Computed values

compound  symmetry  case  theory  remark  result  expt.
NiFe  P-6m2  +1.5% shear strain between [1-100] and [0001]  PBEsol  -  density of states within about 0.2 eV of the Fermi energy 0.923 states/eV per atom; mean Fermi speed 3.201 10⁵ m/s; spin polarisation near the Fermi level -40.86 %; maximum local spin moment 2.366 Bohr magnetons; elastic strain energy 0.585 meV/atom; τ_shear 1.165 GPa  unstrained NiFe (alloy, Fm-3m): ordered moment 2.6 μB (for Fe, neutron diffuse scattering)
ordered PdGe₀.₅Si₀.₅  P2₁/m  -  PBE  -  density of states within about 0.2 eV of the Fermi energy 0.294 states/eV per atom  -
CdSiBi₂  P3m1  -  LDA  -  mean Fermi speed 4.333 10⁵ m/s  -
Pt6CuAl  P4/mmm  -  EAM (force field)  -  cell volume per atom 14.5 Å3/atom  -
spinel MnCr2S4  Fd-3m  -  r2SCAN+rVV10  not the ground state  total magnetic moment per atom 1.57 μB per atom  saturation moment per atom 0.1757 μB (single crystal, 1.8 K, SQUID magnetometry)
HfTa  Cmmm  -  PBE  -  cell volume per atom 20.1 Å3/atom  -
HfZrO4  P21/c  -  vdW-DF-cx  doubtful: it includes the strain energy of another functional's geometry  ΔEf -3.63 eV per atom  -
In8As5Sb3  Cm  -  vdW-DF-cx  -  ΔEf -0.12 eV per atom  -